{"formula": "GaAl3O6", "sg": "R-3", "xc": "SevenNet-l3i5 (machine-learned potential)", "elastic constant C44 [GPa]": 77.20, "Poisson's ratio (Hill average)": 0.245, "longitudinal speed of sound in a polycrystal [km/s]": 8.666, "transverse speed of sound in a polycrystal [km/s]": 5.037, "elastic Debye temperature [K]": 783.5}
{"formula": "CoCu", "sg": "P63/mmc, no. 194", "xc": "PET-OMat-S (machine-learned potential)", "elastic constant C44 [GPa]": 54.11, "Poisson's ratio (Hill average)": 0.324, "longitudinal speed of sound in a polycrystal [km/s]": 5.390, "transverse speed of sound in a polycrystal [km/s]": 2.751, "elastic Debye temperature [K]": 408.7}
{"formula": "TiAgAl2", "sg": "P4/mmm", "xc": "EAM (force field)", "remark": "doubtful: it relaxed to a cell whose proportions differ from the given one's by over 8%", "elastic constant C44 [GPa]": 27.73, "Poisson's ratio (Hill average)": 0.378, "longitudinal speed of sound in a polycrystal [km/s]": 4.734, "transverse speed of sound in a polycrystal [km/s]": 2.098, "elastic Debye temperature [K]": 272.8}
{"formula": "Fe", "sg": "Im-3m, no. 229", "xc": "DFT (LDA)", "elastic constant C44 [GPa]": 147.2, "largest spin moment on one atom [μB]": 2.051, "Poisson's ratio (Hill average)": 0.301, "longitudinal speed of sound in a polycrystal [km/s]": 6.799, "transverse speed of sound in a polycrystal [km/s]": 3.625, "elastic Debye temperature [K]": 551.8, "measured": "C44 118 GPa (single crystal, 300 K), ordered moment 2.22 μB (bcc, for Fe, polarised neutron diffraction), Poisson's ratio 0.28 (α, bcc), longitudinal speed of sound 5.85 km/s (polycrystal, 293 K), transverse speed of sound 3200 m/s, Debye temperature 464 K (single crystal, from elastic constants, from literature single-crystal elastic constants)"}
{"formula": "PdPtSi", "sg": "P-62m, no. 189", "xc": "PET-OMat-S (machine-learned potential)", "elastic constant C44 [GPa]": 75.95, "Poisson's ratio (Hill average)": 0.374, "longitudinal speed of sound in a polycrystal [km/s]": 4.568, "transverse speed of sound in a polycrystal [km/s]": 2.051, "elastic Debye temperature [K]": 280.9}
{"formula": "GeSi13", "sg": "R3m, no. 160", "xc": "PET-OMat-S (machine-learned potential)", "elastic constant C44 [GPa]": 52.71, "Poisson's ratio (Hill average)": 0.218, "Vickers hardness (empirical estimate) [GPa]": 8.885, "longitudinal speed of sound in a polycrystal [km/s]": 8.050, "transverse speed of sound in a polycrystal [km/s]": 4.834, "elastic Debye temperature [K]": 580.6}
{"formula": "NiAuCu2Sn4", "sg": "P3m1", "xc": "SevenNet-l3i5 (machine-learned potential)", "elastic constant C44 [GPa]": 26.58, "Poisson's ratio (Hill average)": 0.389, "longitudinal speed of sound in a polycrystal [km/s]": 3.474, "transverse speed of sound in a polycrystal [km/s]": 1.482, "elastic Debye temperature [K]": 184.5}
{"formula": "YIn2GaO6", "sg": "P-6m2, no. 187", "xc": "MACE-MPA-0 (machine-learned potential)", "elastic constant C44 [GPa]": 52.97, "Poisson's ratio (Hill average)": 0.355, "longitudinal speed of sound in a polycrystal [km/s]": 5.949, "transverse speed of sound in a polycrystal [km/s]": 2.820, "elastic Debye temperature [K]": 395.3}